Simulation summary

formula; symmetry; case; method; remark; result; measured
BaZnSe2; No. 156; 1 GPa; r2SCAN+rVV10; -; calculated direct band gap 1.398 eV; -
CaAl2HfO6; No. 44; -; PBE; -; "mass per unit volume 5.972 g/cm^3; average nearest-neighbor distance ⟨d_NN⟩ 1.954 angstrom; unit-cell edge length a 5.276 angstrom; b-axis length 7.509 angstrom; length of lattice vector c 5.173 angstrom; mean distance between the Ca site and its first-shell neighbors 2.199 angstrom"; -
GeSiO4; C2; at 9 GPa; rigid-ion Morse (force field); -; volume 13 Å3/atom; -
Cr4MoN5; R-3m; -; PBEsol; doubtful: it includes the strain energy of another functional's geometry; heat of formation -0.7 eV per atom; -
TiO2-II; Pbcn; -; PBEsol; -; volume 10 Å3/atom; TiO2 (P42/mnm): volume 10.41 Å³/atom (diffraction)
Al4AsPSb2; No. 6; Pm configuration, 46% heteroatomic pairs; PBE; -; "unit-cell edge length a 5.898 angstrom; b-axis length 4.183 angstrom; length of lattice vector c 8.393 angstrom; mass per unit volume 3.667 g/cm^3; average nearest-neighbor distance ⟨d_NN⟩ 2.490 angstrom"; -
2H-GeC; -; -; PBE; -; "mass per unit volume 5.755 g/cm^3; average nearest-neighbor distance ⟨d_NN⟩ 1.991 angstrom; unit-cell edge length a 3.248 angstrom; length of lattice vector c 5.344 angstrom; shortest interatomic distance involving Ge 1.991 angstrom"; -
Cu2InGaO4; Pnnm; +2% biaxial strain in the (100) plane; PBE; -; "largest Cu–ligand distance in the first coordination shell 1.895 angstrom; out-of-plane strain normal to (100) -1.662 %"; -